Simulation summary

crystal & symmetry & case & functional & remark & result & measured \\
\hline
β-carborundum & - & biaxially strained by +1% in the (111) plane & GFN1-xTB (tight binding) & - & lowest optical phonon at the zone centre (negative if imaginary) 664.5 cm⁻¹ & - \\
Pt2AgAu & P2/m & - & LDA & without LO-TO splitting & highest zone-center phonon frequency 221 cm⁻¹ & - \\
BaCdSn & Imm2 & - & PBEsol & - & density of states within about 0.2 eV of the Fermi level 0.237 states/eV per atom; shear modulus (Hill average) 24.32 GPa; Young's modulus (Hill average) 59.91 GPa; Drude plasma energy (mean over directions) 1.725 eV; resistivity times mean free path, ρλ (mean over directions) 80.99 10⁻¹⁶ Ω m²; Poisson's ratio (Hill average) 0.232 & - \\
NaCu3TiS4 & P-43m & - & PBEsol & - & static dielectric constant 7.2 & - \\
W$_2$P (tungsten phosphide) & I4/mcm & - & HSE06 & - & lowest optical phonon at the zone centre (negative if imaginary) 92.15 cm⁻¹ & - \\
3R-MoS2 & R3m & at 1 GPa & GFN1-xTB (tight binding) & doubtful: it relaxed to a cell whose proportions differ from the given one's by over 8%; without LO-TO splitting & highest zone-center phonon frequency 407 cm⁻¹ & MoS2 (P63/mmc) at ambient pressure: highest zone-centre phonon 470 cm⁻¹ (300 K, infrared reflectivity) \\
Nb$_5$Ru intermetallic & P4/mmm & - & SevenNet-l3i5 (machine-learned potential) & - & formation energy -0.12 eV per atom & - \\
Zn$_2$Pb$_3$Te$_5$ (zinc lead telluride) & I$\bar{4}$m2 & - & PET-OMAD-S+D3(BJ) (machine-learned potential) & - & volume 36.4 Å³ per atom & - \\
CsLiOsO$_4$ (cesium lithium osmium oxide) & I$\bar{4}$ & - & PBEsol & - & volume 21.1 Å³ per atom & - \\
Na2LaBiTeS3 & Pm & - & r2SCAN & without LO-TO splitting & highest zone-center phonon frequency 248 cm⁻¹ & - \\
CuNCO & Cmcm & - & rVV10 & without LO-TO splitting & highest zone-center phonon frequency 2109 cm⁻¹ & - \\
MgHg$_5$Se$_4$Te$_2$ & P3m1 & - & PBEsol & - & lowest optical phonon at the zone centre (negative if imaginary) 14.66 cm⁻¹ & - \\
LaScTa2O8 & C2 & -3% biaxial strain in the (100) plane, other dimensions held & r2SCAN & - & lowest optical phonon at the zone centre (negative if imaginary) 98.94 cm⁻¹; mean electronic relative permittivity 4.734; long-wavelength refractive index (mean over directions) 2.176 & - \\
B19 MoPt & - & +1% uniaxial deformation along [001], cell otherwise fixed & HSE06 & without LO-TO splitting & highest zone-center phonon frequency 223 cm⁻¹ & - \\
Li$_2$ClI & I$\bar{4}$2d & biaxially strained by -3% in the (001) plane & LDA & - & volume 24.1 Å³ per atom & - \\
distrontium silicate (Sr$_2$SiO$_4$) & I4/mmm & - & SevenNet-l3i5 (machine-learned potential) & - & lowest optical phonon at the zone centre (negative if imaginary) 136.2 cm⁻¹ & - \\